Simulation summary

## 2H-niobium diselenide [P6_3/mmc], ε_[1-100] = +4.5%, uniaxial
HSE06+D3(BJ) results
calculated band gap: 0.00 eV
observed: unstrained NbSe2 (P63/mmc): band gap = 0 eV (a metal, no gap)

## Ge2Bi2Te5 [P1]
HSE06 results
calculated band gap: 0.42 eV

## SrPbGe2O6 [Fm-3m]
MACE-MPA-0 (machine-learned potential) results
shear modulus (Hill average): 101.0 GPa
Young's modulus (Hill average): 252.5 GPa
elastic constant C11: 252.5 GPa
elastic constant C12: 126.6 GPa
elastic constant C44: 138.6 GPa
Poisson's ratio (Hill average): 0.250

## Ca2PbBr6 [P-31m]
PBEsol+D3(BJ) results
remark: without LO-TO splitting
highest zone-center phonon frequency: 218 cm-1

## W [Im-3m]
PBEsol results
volume: 15.7 Å³/atom
observed: volume = 15.85 Å³/atom (diffraction)

## MnCo2Al3 [P4/mmm]
HSE06 results
remark: doubtful: the cell isn't fully relaxed
density of states within about 0.2 eV of the Fermi level: 0.232 states/eV per atom
spin polarisation near the Fermi level: 3.98 %
largest spin moment on one atom: 4.032 μB

## Mn2Ni2Au [P4/mbm]
SevenNet-l3i5 (machine-learned potential) results
remark: doubtful: it relaxed to a cell whose proportions differ from the given one's by over 8%; without LO-TO splitting
highest zone-center phonon frequency: 222 cm-1

## ReNiSn [P-42m]
r2SCAN results
density: 12.10 g/cm³
mean distance to the nearest neighbour: 2.514 Å
lattice constant a: 5.831 Å
lattice constant c: 5.872 Å

## Nb2MnPt9 [P4/mmm]
PBEsol results
density of states within about 0.4 eV of the Fermi level: 0.584 states/eV per atom
spin polarisation near the Fermi level: 0.34 %
largest spin moment on one atom: 4.102 μB

## Pd3InSn2 [P6/mmm], using the Ni3InSn2 cell parameters
PBEsol results
mean distance to the nearest neighbour: 2.601 Å
mean distance from the Pd site to its 10 nearest neighbours: 2.614 Å

## manganese germanium nitride [P6_3/mmc]
HSE06 results
density of states within about 0.2 eV of the Fermi level: 0.120 states/eV per atom
spin polarisation near the Fermi level: 69.02 %
shear modulus (Hill average): 141.8 GPa
Young's modulus (Hill average): 343.7 GPa
elastic constant C11: 319.7 GPa
elastic constant C12: 84.94 GPa

## FeCo2Ga4 [I4/mmm], (001) plane strained biaxially by -2.4%
r2SCAN results
remark: doubtful
density of states within about 0.2 eV of the Fermi level: 0.260 states/eV per atom
spin polarisation near the Fermi level: -36.24 %
largest spin moment on one atom: 1.605 μB

## CBr2Se4 [Pna2_1]
r2SCAN0 results
calculated band gap: 2.94 eV

## Ga2Al2NP3 [P3m1]
SevenNet-0 (machine-learned potential) results
formation energy: -0.44 eV/atom

## CaRu2BSi2 [P4/mmm]
PBEsol results
elastic constant C33: 288.5 GPa
elastic constant C44: 70.13 GPa
Poisson's ratio (Hill average): 0.237
longitudinal speed of sound in a polycrystal: 7.235 km/s
transverse speed of sound in a polycrystal: 4.246 km/s
elastic Debye temperature: 571.6 K

## rock-salt neptunium monoselenide
LDA results
elastic constant C12: 2.96 GPa
elastic constant C44: 15.79 GPa
largest spin moment on one atom: 3.456 μB
Poisson's ratio (Hill average): 0.297
observed: ordered moment = 1.3 μB (for Np)

## CsKUBr6 [F-43m]
PBEsol+SOC results
remark: doubtful
density of states within about 0.2 eV of the Fermi level: 0.705 states/eV per atom

## TaPt2Al5 [I4/mmm]
HSE06 results
remark: without LO-TO splitting
highest zone-center phonon frequency: 360 cm-1

## CoPtPdNi [P2/m]
r2SCAN+rVV10 results
density of states within about 0.2 eV of the Fermi level: 0.790 states/eV per atom
mean Fermi velocity: 3.749 10⁵ m/s
spin polarisation near the Fermi level: -62.24 %
largest spin moment on one atom: 2.153 μB

## Mn2Co2Ni5 [C2/m]
MACE-MPA-0 (machine-learned potential) results
bulk modulus: 162 GPa

## COTe [R3m], uniaxial [11-20] strain of +2%, laterally clamped
rVV10 results
remark: doubtful: the differences between the cells may be largely numerical noise or rounding
lowest optical phonon at the zone centre (negative if imaginary): 77.61 cm⁻¹

## fcc krypton
rVV10 results
calculated smallest direct gap: 6.752 eV
observed: band gap = 11.7 eV (solid)

## Pd6Cu [C2/m]
HSE06 results
volume: 14.6 Å³/atom

## CoCuAs [F-43m]
PET-OMat-S (machine-learned potential) results
bulk modulus: 118 GPa